wurtzite InN (P63mc), P substituting for N, 1 in 18 | PBE | a-axis length: 3.614 Å | unit cell dimension c: 5.856 Å | avg. dopant–NN distance (4 neighbors): 2.461 Å | relative change in mean atomic volume: 2.902 %
Ti3Nb3Al2C4 (P-3m1, no. 164), Sc replacing Nb (3-fold site), 16.7% Sc | PBE | a-axis length: 3.116 Å | unit cell dimension c: 19.02 Å | avg. dopant–NN distance (3 neighbors): 2.206 Å | relative change in mean atomic volume: 1.320 %
β-Si3N4 (P63/m, no. 176) | PBEsol | a-axis length: 7.625 Å | unit cell dimension c: 2.910 Å [experiment: a = 7.608, c = 2.91 Å (β)]
MgCdTe2 (P-4m2), I substituting for Te, 1 in 16 | PBEsol | a-axis length: 4.620 Å | unit cell dimension c: 6.463 Å | avg. dopant–NN distance (4 neighbors): 3.030 Å | relative change in mean atomic volume: 2.074 %
hexagonal Gd2O3 (P-3m1, no. 164) | LDA | a-axis length: 3.679 Å | unit cell dimension c: 5.750 Å
Hf2Zr3S10, sheet | r²SCAN | a-axis length: 3.676 Å | lattice parameter b: 31.82 Å | distance between the outermost atomic planes: 2.893 Å
Si3C (R-3m), P substituting for Si (next to 3 C), 16.7% P | r²SCAN | a-axis length: 3.520 Å | unit cell dimension c: 33.58 Å | avg. dopant–NN distance (3 neighbors): 2.064 Å | relative change in mean atomic volume: 1.313 %
HfSnS4 (C2/m, no. 12) | PBE+D3(BJ) | a-axis length: 23.89 Å | lattice parameter b: 3.624 Å | unit cell dimension c: 6.359 Å | density ρ: 5.291 g/cm³ | mean distance to the closest neighbouring atom: 2.547 Å | conventional-cell β: 104.0 deg
LuScTa2O8 (P2, no. 3), W replacing Ta (site 1 of 2), 1 in 4 | PBEsol | a-axis length: 4.900 Å | lattice parameter b: 5.656 Å | unit cell dimension c: 5.124 Å | avg. dopant–NN distance (6 neighbors): 1.984 Å | relative change in mean atomic volume: -0.646 %
HfTiS2Se2, sheet | r²SCAN | a-axis length: 3.608 Å | lattice parameter b: 6.250 Å | distance between the outermost atomic planes: 3.114 Å
Y3Pt4 (R-3, no. 148), Ag replacing Pt (site 1 of 3), 1 in 16 | r²SCAN | a-axis length: 13.24 Å | unit cell dimension c: 5.704 Å | avg. dopant–NN distance (8 neighbors): 2.925 Å | relative change in mean atomic volume: 0.499 %
ZrTi2H3 (Ama2) | PBE | a-axis length: 4.758 Å | lattice parameter b: 13.13 Å | unit cell dimension c: 4.238 Å
HgMgS2 (P3m1), Ga substituting for Hg, 11.1% Ga | PBEsol | a-axis length: 4.104 Å | unit cell dimension c: 6.553 Å | avg. dopant–NN distance (4 neighbors): 2.313 Å | relative change in mean atomic volume: -0.440 %
In2AlGaO6 (R3, no. 146) | PBE | a-axis length: 5.257 Å | unit cell dimension c: 13.78 Å
VTaC2 (P4/mmm, no. 123) | PBEsol | a-axis length: 3.053 Å | unit cell dimension c: 4.302 Å
Ta2W2S7Se (P3m1, no. 156) | PBE+D3(BJ) | a-axis length: 3.243 Å | unit cell dimension c: 24.26 Å
GaAl5P3As3 (P1), Se substituting for As (site 2 of 3), 1 in 6 | PBE | a-axis length: 3.973 Å | lattice parameter b: 6.917 Å | unit cell dimension c: 10.46 Å | avg. dopant–NN distance (4 neighbors): 2.570 Å | relative change in mean atomic volume: 0.263 %
CaCo2As2 (I4/mmm, no. 139) | r²SCAN | a-axis length: 4.007 Å | unit cell dimension c: 10.11 Å [experiment: c = 10.273 Å (ThCr2Si2-type collapsed tetragonal, x-ray diffraction)]
In4N3Cl3 (Cm, no. 8) | PBEsol | a-axis length: 14.39 Å | lattice parameter b: 3.782 Å | unit cell dimension c: 7.813 Å | density ρ: 4.900 g/cm³ | mean distance to the closest neighbouring atom: 2.214 Å | conventional-cell β: 104.5 deg
Mn3Ge (Pm-3m, no. 221), Si replacing Ge, 12.5% Si | PBEsol | a-axis length: 3.588 Å | avg. dopant–NN distance (12 neighbors): 2.515 Å | relative change in mean atomic volume: -0.486 %
NbWS4 (P-6m2, no. 187), vanadium replacing Nb, 1 in 4 | PBE+D3(BJ) | a-axis length: 3.206 Å | unit cell dimension c: 11.96 Å | avg. dopant–NN distance (6 neighbors): 2.378 Å | relative change in mean atomic volume: -1.288 %
rhombohedral LaFeO3 | PBE | a-axis length: 5.622 Å | unit cell dimension c: 13.47 Å
wurtzite ZnS, Ga replacing Zn, 25% Ga | PBEsol | a-axis length: 3.809 Å | unit cell dimension c: 6.461 Å | avg. dopant–NN distance (4 neighbors): 2.473 Å | relative change in mean atomic volume: 5.672 %
IrPtSi2 (P21/m, no. 11) | PBEsol | a-axis length: 5.418 Å | lattice parameter b: 3.549 Å | unit cell dimension c: 6.031 Å